Simulation summary

Cd5MgS6 (R3, no. 146); HISS+SOC; theoretical smallest direct gap 2.987 eV
Sr2KO6I (R-3, no. 148), (11-20)-plane biaxial strain: -0.75%; HSE06; theoretical smallest direct gap 5.107 eV
rubidium hydride (RbH) (R3m, no. 160), in the CsH lattice; r2SCAN; theoretical smallest direct gap 3.344 eV [measured: unstrained RbH (Fm-3m): optical gap = 4.91 eV (at an unstated temperature, by optical transmission)]
ZrAg3F7 (Cm, no. 8); PBE0; theoretical smallest direct gap 4.273 eV
BaSiN2 (I-42d, no. 122); HSE06; theoretical smallest direct gap 3.625 eV [measured: BaSiN2 (Cmce): band gap = 4.1 eV (powder, diffuse reflectance)]
Bi2BaO4 (C2/m, no. 12), (100)-plane biaxial strain: +1.2%; HSE06+D3(BJ); theoretical smallest direct gap 3.680 eV; energy relative to the unstrained cell 1.380 meV/atom; mean in-plane stress, positive in tension 0.996 GPa
Cd2AgBO4 (I-42m, no. 121); HSE06; theoretical smallest direct gap 2.127 eV
cesium lead iodide (CsPbI3) (Cmcm, no. 63); HSE06; theoretical smallest direct gap 3.165 eV